compound  space group  case  theory  remark  computed energy band gap [eV]  observed
BaSrHf2O6  P4/mmm, No. 123  -  GGA-PBEsol  -  3.54  -
ZnSnSb2  I-42d  -  HSE03  -  0.43  band gap 0.4 eV
Cd$_{3}$SSe$_{2}$  Imm2, #44  (1 0 0)-oriented surface, t$_{film}$ = 4.3 Å  HSE06@PBE  -  2.81  -
AgTiGe  -  (10$\bar{1}$0)-oriented film, thickness ≈ 12 Å, indices referred to the ordered cell  r²SCAN  -  0.00  -
HfSnSe$_{4}$  C2/m, #12  2D sheet, 2-layer  DFT-LDA  -  0.43  -
Ga$_{3}$PAs$_{2}$  Imm2, #44  -  DFT-LDA  -  0.36  -
LiZnN  -  (110)-oriented film, approximately 10 Å thick, with In on the outermost Li sites  rVV10  -  0.82  -
MoSTe  R3m, #160  -  HSE06@PBE  -  0.88  -
rhombohedral LaGaO$_{3}$  R$\bar{3}$c, #167  -  PBE+D3  -  3.68  LaGaO3 (Pnma): band gap 4.4 eV
LiBeAs  P4/nmm  (100) surface, 7.5 Å film  HSE  -  1.94  -
PdPt$_{7}$Ge$_{4}$Si$_{4}$  Cm, #8  -  DFT-LDA  -  0.00  -
KYF$_{2}$I$_{2}$  R3m, #160  -  PBE+D3(BJ)  -  0.45  -
CuI  P3m1, #156  -  PBE+D3(BJ)  -  1.58  CuI (γ, zincblende, F-43m): band gap 3.12 eV (0 K, direct)
PbCdTe2  R-3m  (10-10) surface, 7.8 Å film  r²SCAN  -  1.06  -
Cs$_{3}$Bi$_{2}$Br$_{9}$ perovskite  -  -  HSE  -  3.30  band gap 2.59 eV (undoped)
LuOCl  P4/nmm, #129  -  HSE06@PBE  -  6.18  -
SnSi2Ge3  Imm2  (010) surface, 12.0 Å film, hydrogen-capped  HSE06@PBE  -  1.19  -
GeSi$_{3}$O$_{8}$  Cmmm, #65  (1 0 0)-oriented surface, t$_{film}$ = 9.1 Å  HSE06@PBE  -  4.83  -
GaAlPSb  P3m1, #156  -  PBE+D3(BJ)  -  0.00  -
CuPt-type InAlP$_{2}$  -  -  HSE06@PBE  -  2.09  Al0.5In0.5P (alloy, F-43m): smallest direct gap 2.69 eV (film, 5 K)
B$_{2}$NP  P3m1, #156  (11$\bar{2}$0)-oriented surface, t$_{film}$ = 4.3 Å  GGA-PBEsol  doubtful: the gap is so narrow that the bands may be crossed or inverted  0.07  -
SrCdGeTe4  -  (100) film, about 13 Å thick (on the ordered crystal's own axes)  HSE06@PBE  -  1.11  -
dhcp Co  -  (0001)-oriented surface, t$_{film}$ = 4.0 Å  DFT-LDA  -  0.00  bulk Co (phase not stated): band gap 0 eV (a metal, no gap)
Pt$_{3}$Se$_{4}$Te$_{2}$  C2/m, #12  (0 1 0)-oriented surface, t$_{film}$ = 7.7 Å  GGA-PBEsol  -  0.00  -
PtGe  -  (010)-oriented film, approximately 7 Å thick, with Pd on the outermost Pt sites  GGA-PBEsol  -  0.00  -
Zn3SiSe  P3m1  sheet, 3 layers  rev-vdW-DF2  -  0.00  -
GePbCSn  R3m, #160  -  PBE+D3(BJ)  -  0.00  -
ZrO$_{2}$  P4$_{2}$/nmc, #137  -  vdW-DF-cx  -  4.03  band gap 5.8 eV (tetragonal)
Mg$_{2}$Zn$_{2}$S$_{3}$Te  Amm2, #38  -  DFT-LDA  -  0.84  -
Pb$_{4}$HfZrSn$_{2}$O$_{12}$  Amm2, #38  -  HSE06@PBE  -  3.44  -
Ga$_{6}$Te$_{2}$SSe$_{3}$  -  2D sheet  PBEsol+SOC  -  1.72  -
TiGe$_{2}$O$_{6}$  C2, #5  (0 0 1)-oriented surface, t$_{film}$ = 5.8 Å  HSEsol  -  4.14  -